Calculated properties

With DFT-PBE, we obtain for TiSiC2 [Cm, No. 8] (under 3 GPa pressure) a computed E_g (direct) of 1.008 eV.
Calculations on KInPI [R3m, No. 160] with optB88-vdW yield a computed E_g (direct) of 1.145 eV.
With HSE06@PBE, we obtain for ordered CsSn0.5Ge0.5I3 [P4/m, No. 83] (uniaxial strain ε = -2% along [100]) a computed E_g (direct) of 0.635 eV. In experiments on CsSn0.5Ge0.5I3 (alloy, R3m), the band gap is 1.5 eV (film, optical absorption).
Calculations on Sc2GaAlN4 [Imm2] (+1% uniaxial strain along [010]) with DFT-PBE yield a computed E_g (direct) of 0.766 eV.
Calculations on InB5N6 [P-62m, No. 189] with DFT (LDA) yield a computed E_g (direct) of 2.254 eV.
Calculations on WMo3SSe7 [P3m1] with rev-vdW-DF2 yield a computed E_g (direct) of 0.943 eV.
With DFT-HSE06, we obtain for rutile-type zirconia [P42/mnm, No. 136] (under biaxial strain of +3.6% in the (001) plane) a computed E_g (direct) of 5.158 eV. In experiments on unstrained ZrO2 (monoclinic, P21/c), the smallest direct gap is 5.3 eV (electron energy loss spectroscopy).
Calculations on lithium indium oxide [P4/nmm, No. 129] (under biaxial strain of +0.75% in the (001) plane) with HSE06@PBE yield a computed E_g (direct) of 2.692 eV.
Calculations on Ga5ScN6 [Cm] (on the lattice of Ga5AlN6) with DFT-PBE yield a computed E_g (direct) of 2.549 eV.
Calculations on In5P3As2 [R3m] (+2.4% biaxial strain in the (0001) plane, other dimensions held) with DFT-PBE (remark: doubtful: the gap is so narrow that the bands may be crossed or inverted) yield a computed E_g (direct) of 0.106 eV. When In5P3As2 (alloy, F-43m) is measured, the band gap is 0.93 eV (film, 4 K, photoluminescence).
With DFT-PBEsol, we obtain for ordered CdS0.5Se0.5 [R3m, No. 160] a computed E_g (direct) of 0.596 eV.
Calculations on ordered In0.25Ga0.75N [P63mc, No. 186] with GLLB-SC yield a computed E_g (direct) of 2.204 eV. Experiment gives In0.25Ga0.75N (alloy, P63mc) a band gap of 2.55 eV (film, 105 nm, 295 K, optical transmission).
Calculations on ordered Mg0.5Cd0.5SnO2 [Pm, No. 6] with PBE0@PBE yield a computed E_g (direct) of 2.413 eV.
With DFT-r2SCAN, we obtain for PbSrTi2O6 [Fm-3m] (-1% uniaxial strain along [001]) a computed E_g (direct) of 2.330 eV.
With DFT (LDA), we obtain for Y2ScAlN4 [R-3m] (remark: doubtful: the gap is so narrow that the bands may be crossed or inverted) a computed E_g (direct) of 1.108 eV.
With GW (G0W0 from PBE), we obtain for lithium zinc nitride [F-43m, No. 216] a computed E_g (direct) of 1.460 eV. Experimentally, it has a band gap of 1.98 eV (photoacoustic spectroscopy).
With AM05, we obtain for Cs2Zn3N2S [P6/mmm, No. 191] a computed E_g (direct) of 0.369 eV.
Calculations on HfZrTi2O8 [Cmm2] (+0.5% uniaxial strain along [100]) with DFT-PBEsol yield a computed E_g (direct) of 2.462 eV.
Calculations on wurtzite AlN [P63mc] (+3% biaxial strain in the (0001) plane, other dimensions held) with PBE0@PBE yield a computed E_g (direct) of 5.530 eV. Experiment gives unstrained AlN (2H, P63mc) a band gap of 6.2 eV (direct).
Calculations on zirconium diselenide [P21/c, No. 14] with rVV10 yield a computed E_g (direct) of 0.630 eV. Experiment gives ZrSe2 (P-3m1) a smallest direct gap of 1.61 eV.
Calculations on KScHf2O6 [Amm2] with DFT-PBEsol yield a computed E_g (direct) of 3.729 eV.
With HSE06@PBE, we obtain for zinc silicon nitride [R3m, No. 160] (under 3 GPa pressure) a computed E_g (direct) of 2.274 eV.
With HSE06@PBE, we obtain for spinel Lu2CdSe4 (under biaxial strain of +1% in the (110) plane) a computed E_g (direct) of 1.417 eV.
With DFT-HSE06, we obtain for paraelectric lithium tantalate a computed E_g (direct) of 4.806 eV. When LiTaO3 (R3c) is measured, the smallest direct gap is 4.9 eV (298 K).